Simulation summary

bismuth oxide bromide, sheet by GGA-PBEsol => ionization potential 7.18 eV
Cd1 Hg1 S5 Zn3 (R3m), (112̄0) surface, 5.9-Å-thick slab by r²SCAN => ionization potential 6.12 eV
HfTiO4 (I41/a) by HSE => calculated energy gap 4.92 eV [measured: HfTiO4 (orthorhombic, Pbcn): optical gap 3.42 eV (film, annealed, indirect allowed transition, XPS Hf:Ti 0.38:0.62, optical absorption)]
lutetium (P6₃/mmc), (0001) surface, 13.7-Å-thick slab by MS2 => electron work function 3.49 eV [measured: Lu (hcp, P63/mmc): work function 3.3 eV]
Fe1 Mn1 Ni9 Pt1 (Amm2) by GGA-PBE => net magnetic moment μ 0.96 μB per atom
In2 N1 P1 (Pmn2₁), (100) surface, 3.8-Å-thick slab by GGA-PBEsol => mean NN distance 2.177 Å, film thickness measured between the outermost atomic centers 3.025 Å, minimum nearest-neighbour distance 2.068 Å
Ge6 Pb1 Si4 Sn1 (Cm) by GFN1-xTB (tight binding) => bulk modulus B0 71 GPa
Ga2 In1 Sn3 (I4̄m2) by PET-OMAD-S (machine-learned potential) (remark: doubtful: the cell is unstable against strain in DFT) => C11 21.39 GPa, C12 113.5 GPa, C13 35.67 GPa, C33 93.91 GPa, C44 0.57 GPa
Mo1 N3 W2 (Cm), (010) surface, 7.2-Å-thick slab by GGA-PBE => mean NN distance 2.117 Å, film thickness measured between the outermost atomic centers 5.620 Å, minimum nearest-neighbour distance 2.064 Å
β-lithium arsenate, neutral vacant O site (site 3 of 3), 32-atom cell, chemical potentials of the pure elements by revPBE+D3(BJ) (remark: doubtful: it includes the strain energy of another functional's geometry) => energy of formation 3.14 eV
beta-silicon nitride, (0001) surface, 4.4-Å-thick slab by GGA-PBE (remark: doubtful: it includes the strain energy of another functional's geometry) => specific surface energy 2.79 J/m2 [measured: Si3N4 (phase not stated): mean surface energy 1.8 J/m² (clean powder surface)]
lanthanum diiodide (I4/mmm), sheet, layer count 3 by revPBE => calculated energy gap 0.00 eV [measured: bulk LaI2 (I4/mmm): band gap 0 eV (metallic, no gap)]
3C-silicon carbide (F4̄3m), (110) surface, H-terminated 9.3 Å slab by GGA-PBEsol => ionization potential 5.07 eV
As2 O7 Si1 (P2₁/c) by GGA-PBEsol => volume 10.7 Å3/atom
L12 MnNi₃ by GGA-PBEsol => electronic DOS in a window of about ±0.4 eV centered on the Fermi energy 1.031 states/eV per atom, degree of spin polarisation around EF 11.76 %, max. atomic spin moment ms 3.004 μ_B [measured: ordered moment 3.15 μB (for Mn, atomically ordered alloy, approximate value)]
β-gallium(III) oxide (C2/m), (100) surface, 6.0-Å-thick slab by optB86b-vdW => EA 4.95 eV [measured: electron affinity 4 eV (single crystal, (100) face, photoemission spectroscopy)]
CdCl2-type cadmium bromide, sheet, thickness 1 layer by HSEsol => calculated energy gap 4.47 eV [measured: bulk CdBr2 (R-3m): band gap 4.47 eV]
CoFe (Imma), (001) surface, 11.9 Å film by GGA-PBEsol => mean NN distance 2.400 Å, film thickness measured between the outermost atomic centers 10.03 Å, minimum nearest-neighbour distance 2.350 Å
ScAlN2 (R-3m), (11-20) surface, 4.6 Å film by SCAN (remark: doubtful: it includes the strain energy of another functional's geometry) => specific surface energy 3.25 J/m2
Ge1 N4 Si2 (P2₁/m) by revTPSS (remark: doubtful: it includes the strain energy of another functional's geometry) => formation energy per atom -0.76 eV atom⁻¹
Al2 Ni1 Pt1 (Pmn2₁), (100) surface, 6.2-Å-thick slab by SevenNet-0 (machine-learned potential) => specific surface energy 1.38 J/m2
silicon disulfide, In atom occupying a Si lattice site in a sheet, substituted fraction x = 1/8 by GGA-PBE (remark: doubtful) => electron work function 6.52 eV
α-cristobalite germania (P4₁2₁2) by r²SCAN => bulk modulus B0 21 GPa [measured: GeO2 (amorphous): bulk modulus 23 GPa]
Al2 Ga1 O6 Ti1 (R3) by r²SCAN (remark: doubtful) => electronic DOS in a window of about ±0.4 eV centered on the Fermi energy 0.272 states/eV per atom, degree of spin polarisation around EF 99.98 %